Computed values

## AlInB2N4 in Pm
DFT-r2SCAN results
electron effective mass: 0.37 m₀

## AlB7N8 in P3m1, biaxially strained by +1% in the (0001) plane
DFT-r2SCAN results
lattice parameter a: 2.646 Å
c-axis length: 17.34 Å
calculated density: 3.392 g cm⁻³
average distance from each atom to its closest neighbor: 1.574 Å
d_min(B–first shell): 1.531 Å
largest B–ligand distance in the first coordination shell: 1.618 Å

## MgSn3S2Se2 in R-3m
DFT-r2SCAN results
formation enthalpy: -0.66 eV per atom

## WC-type NbN
DFT (LDA) results
calculated band gap: 0.00 eV
measured: NbN (Fm-3m): band gap = 0 eV (a metal, no gap)